First-principles data

Formula  Symmetry  System  Theory  Remark  Result  lab value
Li2MnBr5  Cm  Ti at the Mn position, sublattice concentration 1/4  r2SCAN meta-GGA  -  a 10.52 angstrom; lattice parameter b 8.479 angstrom; unit-cell edge length c 6.139 angstrom; mean distance between the dopant and its 5 nearest neighbours 2.442 angstrom; change in average atomic volume 1.264 %  -
ordered Ge3.5Si3.5C  P1  Sn at the Si position (site 2 of 7), sublattice concentration 1/14  r2SCAN meta-GGA  -  a 3.778 angstrom; lattice parameter b 6.501 angstrom; unit-cell edge length c 12.42 angstrom; d_avg (doped site to nearest atom) 2.227 angstrom; change in average atomic volume 2.193 %  -
Heusler MnCu2In  -  -  r2SCAN meta-GGA  -  a 6.168 angstrom  a = 6.217 Å (diffraction)
Pd15WAl32  Im-3m  -  r2SCAN meta-GGA  -  a 11.83 angstrom  -
SrY2S3  P-3m1  Se substituting for S (next to 6 Y), 1 in 12  r2SCAN meta-GGA  -  a 4.022 angstrom; unit-cell edge length c 9.916 angstrom; mean distance between the dopant and its 6 nearest neighbours 2.853 angstrom; change in average atomic volume 1.127 %  -
In3Ga3AlAs7  P1  -  r2SCAN meta-GGA  -  a 4.137 angstrom; lattice parameter b 9.283 angstrom; unit-cell edge length c 10.12 angstrom  -
Zr2CoGe2  C2/m  Hf at the Zr position (15-fold site), with 8.33% hafnium  r2SCAN meta-GGA  doubtful: the cells may differ in a second way, such as a distortion that only some of them made, so their differences needn't come from the stated change  a 9.899 angstrom; unit-cell edge length c 9.634 angstrom; mean distance between the dopant and its 15 nearest neighbours 3.025 angstrom  -
Na2TlPO4  I-42m  -  HSE06 hybrid DFT  -  a 5.617 angstrom; unit-cell edge length c 7.482 angstrom; density ρ 4.857 g/cm³; mean NN distance 1.905 angstrom; mean separation ⟨d⟩ between sodium and its 4 closest neighbors 2.329 angstrom  -
Nb3Te4  P63/m  Zr at the Nb position, sublattice concentration 1/12  r2SCAN meta-GGA  -  a 10.89 angstrom; unit-cell edge length c 3.688 angstrom; mean distance between the dopant and its 8 nearest neighbours 3.008 angstrom; change in average atomic volume 1.818 %  -
Ca5Pd2  P-1  Ta at the Ca position (4-fold site), sublattice concentration 1/20  r2SCAN meta-GGA  -  a 6.624 angstrom; lattice parameter b 7.595 angstrom; unit-cell edge length c 8.915 angstrom; mean distance between the dopant and its 4 nearest neighbours 2.614 angstrom; change in average atomic volume -2.169 %  -
Mg2Cd3S4Te  I-4m2  -  r2SCAN meta-GGA  -  a 4.224 angstrom; unit-cell edge length c 29.10 angstrom  -
scheelite-type lutetium vanadate  -  Ta at the vanadium position, sublattice concentration 1/4  r2SCAN meta-GGA  -  a 5.022 angstrom; unit-cell edge length c 10.94 angstrom; mean distance between the dopant and its 4 nearest neighbours 1.864 angstrom; change in average atomic volume 1.661 %  -
Zn3In2Ge3N8  Pm  C at the N position (site 2 of 8), sublattice concentration 1/16  r2SCAN meta-GGA  -  a 5.764 angstrom; lattice parameter b 3.223 angstrom; unit-cell edge length c 10.74 angstrom; mean distance between the dopant and its 4 nearest neighbours 1.988 angstrom; change in average atomic volume 0.188 %  -
Zn6S2Se3Te  P-4m2  -  r2SCAN meta-GGA  -  a 4.006 angstrom; unit-cell edge length c 16.85 angstrom  -
TaIrSi  Pnma  Mn at the Ta position, sublattice concentration 1/8  r2SCAN meta-GGA  -  a 6.375 angstrom; lattice parameter b 3.797 angstrom; unit-cell edge length c 7.255 angstrom; mean distance between the dopant and its 15 nearest neighbours 2.943 angstrom; change in average atomic volume -0.246 %  -
NbW3Mo2  P4/mmm  -  r2SCAN meta-GGA  -  a 3.180 angstrom; unit-cell edge length c 9.561 angstrom; density ρ 14.37 g/cm³; mean NN distance 2.745 angstrom; minimum nearest-neighbour distance 2.735 angstrom  -
RbLaMo2O8  P4/nnc  -  r2SCAN meta-GGA  -  a 6.376 angstrom; unit-cell edge length c 9.696 angstrom  -
pyrochlore calcium pyroniobate  -  -  r2SCAN meta-GGA  -  a 10.44 angstrom  a = 10.34 Å (diffraction)
IrRhAl2  Fm-3m  -  r2SCAN meta-GGA  -  a 5.972 angstrom; density ρ 10.88 g/cm³; mean NN distance 2.586 angstrom; minimum nearest-neighbour distance 2.586 angstrom  -
La2ZnIn  P4/mmm  -  r2SCAN meta-GGA  -  a 3.839 angstrom; unit-cell edge length c 7.789 angstrom  -
Mo3S3Se2Te  P3m1  Sb substituting for Te, 1 in 4  r²SCAN+D3(BJ)  -  a 3.275 angstrom; unit-cell edge length c 19.13 angstrom; mean distance between the dopant and its 3 nearest neighbours 2.762 angstrom; change in average atomic volume -0.490 %  -
ordered Ba0.5Ca0.5  R-3m  Sr at the Ca position, sublattice concentration 1/16  r2SCAN meta-GGA  -  a 4.197 angstrom; unit-cell edge length c 20.99 angstrom; mean distance between the dopant and its 12 nearest neighbours 4.280 angstrom; change in average atomic volume 0.966 %  -
ordered Mg0.5Cd0.5S0.5Se0.5  P3m1  -  r2SCAN meta-GGA  -  a 4.188 angstrom; unit-cell edge length c 20.39 angstrom  -
Y2Pd4GaGe3  C222  Bi substituting for Ge (4-fold site), 1 in 9  r2SCAN meta-GGA  -  a 5.981 angstrom; lattice parameter b 5.976 angstrom; unit-cell edge length c 10.46 angstrom; mean distance between the dopant and its 4 nearest neighbours 2.715 angstrom; change in average atomic volume 2.548 %  -